Calculated properties

At the PBE0 level, Ba2CuF6 (space group Cmce) shows a volume per atom of 15.5 A^3/atom. Measurements on Ba2CuF6 (Cmce) find a volume of 15.09 Å³/atom (diffraction).
At the DFT (r2SCAN) level, rhombohedral AlZnPS (space group #160) shows a volume per atom of 20.0 A^3/atom.
At the hybrid DFT (HSE06) level, calcium-ferrite-type CaGa2O4 (space group Pnma) shows a theoretical direct band gap of 5.18 eV.
At the r²SCAN+DMFT at 600 K, paramagnetic level, monoclinic VSi2O6 (space group #15) shows a maximum DMFT instantaneous local moment √⟨m_z²⟩ of 1.50 μB and a largest screened local moment along one axis from paramagnetic DMFT of 0.98 μB.
At the DFT (r2SCAN) level, hexagonal PtMn3 (space group #194) shows a net magnetic moment μ of 0.92 μB/atom.
At the DFT (r2SCAN) level, rhombohedral Ag3K2CsAs2 (space group #166) shows a volume per atom of 29.0 A^3/atom.
According to a photovoltaic cell's simulation (drift-diffusion, with HSE06's gap and AMSET on r²SCAN's bands), InAsSe (space group Pnma) has an optical-to-electrical conversion efficiency under 638 nm laser irradiation of 32.1 %, a fill factor under 638 nm laser illumination of 80 %, a J_sc/P_in (638 nm laser) of 510 mA/W and an open-circuit voltage under 638 nm laser illumination of 0.79 V.
According to r²SCAN+rVV10, RaBrCl (space group Pnma) has a mass density of 5.50 g cm⁻³, a decomposition energy (negative if stable) of 82 meV/atom and an atomisation energy per atom of 4.18 eV per atom.
At the r²SCAN+U level, tetragonal NiSb2O4 (space group #135) shows a bulk elastic modulus of 65 GPa.
At the r²SCAN+rVV10 level, EuHfF7 (space group P21) shows a volume per atom of 15.6 A^3/atom.
According to r²SCAN+rVV10, the (101) surface of ZnBe2Te3 (space group Cc) has a specific surface energy of 0.52 J/m².
According to the RPA on formation and cohesion (on r²SCAN's orbitals), Cu2InAlSe4 (space group I-4) has an atomisation energy per atom within the random phase approximation (RPA) of 3.42 eV per atom.
According to r²SCAN+rVV10, monoclinic VOsTe3 (space group #11) has a net magnetic moment μ of 0.00 μB/atom.
At the DFT (r2SCAN) level, the (111) surface of MnZnSb (space group P21/m) shows a specific surface energy of 0.79 J/m².
According to DFT (r2SCAN), rhombohedral GaCo4Ge3 (space group #146) has a volume per atom of 12.2 A^3/atom.
At the DFT (r2SCAN) level, triclinic BaSi7P10 (space group #1) shows a shear modulus of 41 GPa and a Young's modulus of elasticity of 101 GPa.